formula; space group; theory; remark; result; observed
CsCuNiF6; Imma; a test of r²SCAN+U's magnetic order (no splitting calculated); -; mean AM spin splitting at the HSE06 level 0.000 eV; -
trigonal SbSiI6Cl; No. 147; r²SCAN+rVV10; -; "volumetric mass density 4.15 g/cm³; cohesive energy of the solid 2.46 eV atom⁻¹"; -
monoclinic K3FeO2(O2); No. 15; r²SCAN+U; -; V/N 17.9 Å^3/atom; K3FeO2(O2) (Pnma): volume = 17.15 Å³/atom (diffraction)
monoclinic caesium chromate; No. 12; r²SCAN; -; E_form -2.14 eV atom⁻¹; Cs2CrO4 (orthorhombic, Pnma): formation enthalpy = -1429 kJ/mol
rhombohedral TlPrTe2; No. 166; GGA-PBE; -; V/N 37.6 Å^3/atom; -
monoclinic TiBAsO6; No. 3; the Bethe-Salpeter equation (on r²SCAN's bands); -; "lowest singlet exciton binding energy from the Bethe–Salpeter equation 2.007 eV; energy of the first bright exciton relative to the lowest singlet exciton 685 meV; energy of the first non-dark singlet exciton relative to the lowest singlet 0.000 meV; total oscillator strength per unit volume of the lowest-energy bright exciton 0.27 per nm³; oscillator strength f of the lowest-energy bright exciton, maximized over light polarization 0.8 per nm³; singlet–triplet exchange splitting of the lowest exciton 437.4 meV"; -
tetragonal Mg2Cd3Pb4; No. 139; r²SCAN; -; E_form -0.02 eV atom⁻¹; -
AgGaI4; I-4; r²SCAN; -; "volumetric mass density 4.60 g/cm³; signed distance to the hull of all other phases (positive above) -33 meV per atom; cohesive energy of the solid 2.31 eV atom⁻¹"; -
rhombohedral MnTcO3; No. 148; r²SCAN+U; -; E_form -1.88 eV atom⁻¹; -
orthorhombic ferric oxychloride; No. 29; r²SCAN+U; -; "volumetric mass density 2.78 g/cm³; signed distance to the hull of all other phases (positive above) 82 meV per atom"; FeOCl (Pmmn): density = 3.606 g/cm³ (single crystal, X-ray density)
monoclinic PdPtBr4; No. 15; r²SCAN+rVV10; -; magnetic moment per atom 0.00 Bohr magnetons per atom; -
orthorhombic Ta2VSiC; No. 63; r²SCAN; -; magnetic moment per atom 0.00 Bohr magnetons per atom; -
tetragonal Tl2HfO2F2; No. 139; HSE06; -; V/N 18.9 Å^3/atom; -
LaGdAsTe; P21/m; GGA-PBE; -; magnetic moment per atom 0.00 Bohr magnetons per atom; -
tetragonal NaTlMg2F6; No. 123; r²SCAN; -; computed band-gap energy 5.02 eV; -
phenakite-type dilithium molybdate; -; r²SCAN; -; "volumetric mass density 3.07 g/cm³; signed distance to the hull of all other phases (positive above) -61 meV per atom; cohesive energy of the solid 5.20 eV atom⁻¹"; density = 3.03 g/cm³ (single crystal)
LiRhIrAs; P4/nmm; r²SCAN; -; magnetic moment per atom 0.00 Bohr magnetons per atom; -
monoclinic Si4As2S11; No. 8; HSE06; -; computed minimum vertical gap between the valence and conduction bands 3.39 eV; -
rhombohedral TiTaGaC; No. 160; r²SCAN; -; magnetic moment per atom 0.00 Bohr magnetons per atom; -
Sc2V3F15; P2/m; r²SCAN+U; -; magnetic moment per atom 0.00 Bohr magnetons per atom; -
cubic chromium dinitride; No. 227; r²SCAN; the magnetic order is undecided; magnetic moment per atom 0.00 Bohr magnetons per atom; -
K4Mn7As6; P-4m2; r²SCAN; -; "volumetric mass density 4.12 g/cm³; signed distance to the hull of all other phases (positive above) 31 meV per atom; cohesive energy of the solid 3.14 eV atom⁻¹"; -
moschelite (mercury(I) iodide); No. 139; vdW-DF3-opt2; -; magnetic moment per atom 0.00 Bohr magnetons per atom; -
Cu7O8; R-3m; r²SCAN; the magnetic order is undecided; "maximum on-site magnetic moment 0.71 μ_B; magnetization 0.10 T; abs((N_↑ − N_↓)/(N_↑ + N_↓)) at E_F 35 %"; -
tetragonal K3GdSb2; No. 122; the learned potential PET-OMATPES, at its own relaxed structure and not DFT's; -; "equilibrium volume predicted by a machine-learned interatomic potential 40.99 Å^3/atom; formation energy from geometry optimization with a machine learning interatomic potential alone -0.768 eV atom⁻¹; energy above the hull after geometry optimization with a machine-learning force field alone 97 meV per atom"; -
Sc7AlC6; R3; r²SCAN+rVV10; -; magnetic moment per atom 0.00 Bohr magnetons per atom; -
tetragonal LuZrHgGa2; No. 136; GGA-PBE; -; computed band-gap energy 0.00 eV; -
Cd3P2; Pn-3m; r²SCAN+rVV10; -; magnetic moment per atom 0.00 Bohr magnetons per atom; -
tetragonal LaZrSb; No. 129; r²SCAN+rVV10; -; "volumetric mass density 6.94 g/cm³; signed distance to the hull of all other phases (positive above) 34 meV per atom; cohesive energy of the solid 5.31 eV atom⁻¹; density of states at the Fermi level 0.54 per eV per atom"; -
EuSi; Cmcm; r²SCAN; -; E_form -0.68 eV atom⁻¹; -
hexagonal WReCo3Ni3; No. 187; r²SCAN; -; magnetic moment per atom 0.00 Bohr magnetons per atom; -
tetragonal Li2CuBN2; No. 136; HSE06; -; computed minimum vertical gap between the valence and conduction bands 3.67 eV; -